Calculated properties

formula & symmetry & case & method & remark & result & experimental value \\
\hline
O$_6$PbSnTi$_2$ & Pmm2 & - & SevenNet-l3i5 (machine-learned potential) & - & average volume per atom 21 Å^3/atom & - \\
GeSSe & - & 2D form, -2.4% in-plane uniaxial strain perpendicular to the shortest lattice vector & DFT (LDA) & - & lowest zone-centre optic mode frequency (negative when imaginary) 124.9 cm-1 & - \\
GeSi$_3$ & P-4m2 & - & GW (G₀W₀@LDA) & - & calculated lowest direct bandgap 1.163 eV & - \\
HfO$_6$Sr$_2$Zr & Fm-3m & external pressure of 5 GPa & DFT (PBEsol) & - & average volume per atom 14 Å^3/atom & - \\
In$_3$La & Pm-3m & - & DFT (PBE) & - & crystal density 7.277 g/cm^3; nearest-neighbor distance averaged over all atoms 3.391 Å; unit-cell edge length a 4.796 Å; avg. NN distance at the In site (12 neighbors) 3.391 Å & a = 4.732 Å \\
CoMnNiPd & Pmmm & +1% (001) biaxial strain & DFT (PBEsol) & - & calculated electronic band gap 0.0 eV & - \\
MoS$_2$ & - & 2D form & HSE06+SOC & - & calculated electronic band gap 2.3 eV & - \\
Al$_2$N$_7$Sc$_5$ & R-3m & - & PET-OMAD-S+D3(BJ) (machine-learned potential) & - & lowest zone-centre optic mode frequency (negative when imaginary) 94.90 cm-1 & - \\
Co$_8$VY$_3$ & R3m & - & DFT (PBE) & - & ΔH$_f$ -0.2 eV per atom & - \\
GeTa & F-43m & - & LAK & - & density of states N(E) averaged over approximately E$_F$ ± 0.2 eV 0.684 states/eV per atom; average electron speed at the Fermi level 4.298 10⁵ m/s & - \\
AuCuTa$_2$ & Pmmm & - & MACE-MPA-0 (machine-learned potential) & - & bulk modulus B$_0$ 191 GPa & - \\
AsFPbSn & Amm2 & - & DFT (LDA) & doubtful & lowest zone-centre optic mode frequency (negative when imaginary) -126.9 cm-1 & - \\
BrSbSi & P3m1 & - & r2SCAN+rVV10 & - & density of states N(E) averaged over approximately E$_F$ ± 0.2 eV 0.283 states/eV per atom; average electron speed at the Fermi level 4.624 10⁵ m/s & - \\
Si$_4$TaTi & F222 & fixed ZrTiSi$_4$ cell & DFT (PBE) & - & nearest-neighbor distance averaged over all atoms 2.607 Å; avg. NN distance at the Ta site (10 neighbors) 2.773 Å & - \\
MgGa2N2 & R-3m & - & MACE-MPA-0 (machine-learned potential) & without LO-TO splitting & maximum zone-center phonon frequency (no LO-TO splitting) 467 cm-1 & - \\
Pt2Ni3Ge2Si3 & P3m1 & at 6 GPa & DFT (r2SCAN) & - & (V − V$_0$)/V$_0$ -4.267 % & - \\